{"compound": "O₆PbTeV", "space_group": "P3̄1c", "method": "r²SCAN", "mean atomic volume [Å3/atom]": 13.8}
{"compound": "CuAu-ordered Ga₀.₅Al₀.₅As", "method": "r²SCAN+rVV10", "mean atomic volume [Å3/atom]": 22.6}
{"compound": "KTaB2O6", "space_group": "Pmn21", "method": "HSE06+D3", "mean atomic volume [Å3/atom]": 13.2}
{"compound": "In₄S₂Se₃", "space_group": "C2/m", "method": "r²SCAN+rVV10", "mean atomic volume [Å3/atom]": 28.0}
{"compound": "AlAsGa₂Se₃", "space_group": "Cm", "method": "r²SCAN+rVV10", "mean atomic volume [Å3/atom]": 24.1}
{"compound": "Mn₂NbS₆", "space_group": "C2/m", "method": "r²SCAN+U+rVV10", "mean atomic volume [Å3/atom]": 19.9}
{"compound": "O₃ScV", "space_group": "Ibca", "method": "r²SCAN", "mean atomic volume [Å3/atom]": 11.1}
{"compound": "N₄O₃Si₃Y₂", "space_group": "P2₁", "method": "r²SCAN", "mean atomic volume [Å3/atom]": 11.8}
{"compound": "Ag₃Ga₂₀KS₃₂", "space_group": "I4̄2m", "method": "HSE", "mean atomic volume [Å3/atom]": 22.9}
{"compound": "AlFO₃Sr₂", "space_group": "P4/nmm", "method": "r²SCAN", "mean atomic volume [Å3/atom]": 13.1}
{"compound": "PS₂Zr₂", "space_group": "R3̄m", "method": "r²SCAN+rVV10", "mean atomic volume [Å3/atom]": 21.0}
{"compound": "Si₂Zr₃", "space_group": "P4/mbm", "method": "GGA-PBEsol", "mean atomic volume [Å3/atom]": 18.2}
{"compound": "LaO₉Ta₃", "space_group": "Pnma", "measured": "volume = 12.11 Å³/atom (diffraction)", "method": "r²SCAN", "mean atomic volume [Å3/atom]": 12.2}
{"compound": "GeIn₂Te", "space_group": "I4̄2d", "method": "HSE", "mean atomic volume [Å3/atom]": 32.8}
{"compound": "SrCaMgSi2O7", "space_group": "P21", "method": "r²SCAN+rVV10", "mean atomic volume [Å3/atom]": 13.1}
{"compound": "Ca₂₃GeHf₄O₃₂", "space_group": "Cm", "method": "r²SCAN0", "mean atomic volume [Å3/atom]": 14.4}
{"compound": "As₇Cu₂₀O₄₀P", "space_group": "P1", "method": "r²SCAN+U", "mean atomic volume [Å3/atom]": 11.5}
{"compound": "AuOTi₃", "space_group": "Pm3̄m", "method": "GGA-PBEsol", "mean atomic volume [Å3/atom]": 13.6}
{"compound": "ordered In₀.₀₆₂₅Ga₀.₆₈₇₅Al₀.₂₅P", "space_group": "I4̄2m", "method": "r²SCANh", "mean atomic volume [Å3/atom]": 20.6}
{"compound": "thortveitite-type indium disilicate", "measured": "volume = 11.89 Å³/atom (300 K, diffraction)", "method": "r²SCANh", "mean atomic volume [Å3/atom]": 11.9}
{"compound": "Mg₃S₂Se", "space_group": "P3̄m1", "method": "HSEsol", "mean atomic volume [Å3/atom]": 18.1}
{"compound": "Y₂Zn₃", "space_group": "Immm", "method": "r²SCAN+rVV10", "mean atomic volume [Å3/atom]": 20.8}
{"compound": "Al₃Ga₂₈O₄₈Sb", "space_group": "P1", "method": "HSE", "mean atomic volume [Å3/atom]": 10.6}
{"compound": "In₃₁P₃₂W", "space_group": "P4̄3m", "method": "r²SCAN+rVV10", "mean atomic volume [Å3/atom]": 25.3}